We ran DFT (r2SCAN) on magnesia(100) surface and found that its surface energy is 1.1 J/m². When the (100) surface of MgO (Fm-3m) is measured, the surface energy is 1.2 J/m² (periclase, single crystal, (100) face, 298 K, cleavage).
We ran hybrid DFT (HSE06) on orthorhombic Y3RuO7 [Amm2, no. 38] and found that its calculated least direct gap is 2.50 eV.
We ran DFT (r2SCAN) on hexagonal BaRh3Sn2(20-21) surface [P6/mmm, no. 191] (remark: perhaps lowered by a distortion) and found that its surface energy is 1.1 J/m².
We ran DFT (r2SCAN) on Heusler MgNi2In(221) surface (no spin) and found that its surface energy is 1.4 J/m².
We ran DFT (r2SCAN) on the (110) surface of TaAs [I41md] and found that its surface energy is 2.0 J/m².
We ran r²SCAN+rVV10 on trigonal Mg4O3(OH)2 [P-3m1, no. 164] and found that its volume is 9 Å³ per atom.
We ran rev-vdW-DF2 on rhombohedral BiSbTe3 [R3m, no. 160] and found that its energy of formation is -0.2 eV per atom.
We ran DFT (r2SCAN) on tetragonal MnNi3 [I4/mmm, no. 139] and found that its largest atomic moment is 3.53 μB, its magnetisation is 1.47 T, its size of the spin polarisation at Fermi level is 66 % and its lead of parallel spins over the best other order is 14 meV per magnetic atom. When MnNi3 (Pm-3m) is measured, the ordered moment is 3.5 μB (for Mn, neutron diffraction). When MnNi3 (L1_2, Pm-3m) is measured, the saturation magnetisation is 1 T.
We ran r²SCAN+rVV10 on monoclinic MgBe2H6 [C2/c, no. 15] and found that its volume is 9 Å³ per atom.
When ilmenite-type ZnGeO3 [R-3] is calculated with DFT (r2SCAN), the bulk modulus is 195 GPa.
When NdTiGe [P4/nmm] is calculated with DFT (r2SCAN), the shear modulus is 49 GPa and the Young's modulus is 122 GPa.
We ran DFT (r2SCAN) on triclinic Li2Mo3S4 [P1, no. 1] and found that its net moment is 0.0 μB per atom.
We ran DFT (r2SCAN) on MnCo3Si4 [R3] and found that its lead of parallel spins with both orders on one structure is 27.0 meV per magnetic atom, its change of the lead of parallel spins for each 1% more volume is -0.46 meV per magnetic atom, its size of the moments with parallel spins over that in the opposed order is 1.23 and its excess volume of parallel spins over the opposed order is -0.15 %.
We ran GW (G₀W₀@r²SCAN) on monoclinic Bi2(TeO4)(TeO3)2 [C2/c, no. 15] and found that its calculated band gap is 5.0 eV.
When Sr3CaRhO6 [R-3c] is calculated with DFT (r2SCAN), the largest atomic moment is 0.53 μB, the magnetisation is 0.07 T and the lead of parallel spins over the best other order is 3 meV per magnetic atom.
When orthorhombic KCu2NbS4 [Ama2, no. 40] (light: 520, lifetime: 1, gap: HSE06, bands: semilocal, shift: -0.53) is calculated with HSE06, with r²SCAN's spin-orbit correction and a shift set by hand (remark: with an input set by hand), the calculated band gap in the cell is 2.15 eV.
When rhombohedral Mn3FeGe4 [R3, no. 146] is calculated with DFT (r2SCAN), the density is 7.80 g/cm³, the energy above competing phases is 118 meV/atom, the cohesive energy is 3.76 eV/atom and the states at Fermi level is 0.48 per eV per atom.
When monoclinic MnNiSi2 [P21, no. 4] is calculated with DFT (r2SCAN), the gain of a non-collinear order over the lowest collinear one is 0.0 meV per magnetic atom, the gain of a non-collinear order with the crystal held is 0.0 meV per magnetic atom, the gain of a non-coplanar order over the lowest flat or collinear one is 0.0 meV per magnetic atom, the gain of the lowest order found, collinear or not, over the try's own is 0.0 meV per magnetic atom, the net moment per magnetic atom with spins free to turn is 0.00 μB and the magnetisation with spins free to turn is 0.00 T.
We ran r²SCAN+rVV10 on CrTeCl [Pmmn] and found that its density is 4.87 g/cm³, its energy above competing phases is 41 meV/atom, its cohesive energy is 3.44 eV/atom and its states at Fermi level is 0.21 per eV per atom.
When rhombohedral Li4Pt3Si(10-11) surface [R32, no. 155] is calculated with DFT (r2SCAN), the work function is 3.1 eV.
We ran r²SCAN+rVV10 on BaHo2Te4 [Pnma] and found that its volume is 35 Å³ per atom. As measured, it has a volume of 34.70 Å³/atom (diffraction).
When MgScAlO4 [R3m] is calculated with DFT (r2SCAN), the energy of formation is -3.4 eV per atom.
When MnGa2Se4 [I-4] is calculated with r²SCAN+rVV10, the density is 4.91 g/cm³, the energy above competing phases is -10 meV/atom and the cohesive energy is 3.68 eV/atom.
When tetragonal SrPd2As2(103) surface [I4/mmm, no. 139] is calculated with DFT (r2SCAN), the work function is 3.8 eV.
When monoclinic Er2OS2 [P21/c, no. 14] is calculated with hybrid DFT (HSE06), the volume is 19 Å³ per atom.
We ran hybrid DFT (HSE06) on Sr2ZnN2 [I4/mmm] and found that its calculated band gap is 1.7 eV.
We ran DFT (r2SCAN) on cubic Hf2CoIn [Fm-3m, no. 225] and found that its largest atomic moment is 1.89 μB, its magnetisation is 0.00 T, its size of the spin polarisation at Fermi level is 0.00 % and its lead of parallel spins over the best other order is -16 meV per magnetic atom.
When HfTaC2 [R-3m] is calculated with DFT (r2SCAN), the shear modulus is 220 GPa and the Young's modulus is 528 GPa. As measured, HfTaC2 (alloy, Fm-3m) has a Young's modulus of 559.3 GPa.
We ran hybrid DFT (HSE06) on ScSbTe [Pnma] and found that its calculated band gap is 0.2 eV.
We ran DFT (r2SCAN) on tetragonal MnGa2(102) surface [P4/mmm, no. 123] and found that its surface energy is 1.2 J/m².
We ran r²SCAN+DMFT on the frontier bands at 600 K on monoclinic NaV2O4 [C2/c, no. 15] and found that its instantaneous local moment along one axis by DMFT on the frontier bands is 1.49 μB.
When Al2Se3 [R-3c] is calculated with DFT (r2SCAN), the bulk modulus is 83 GPa.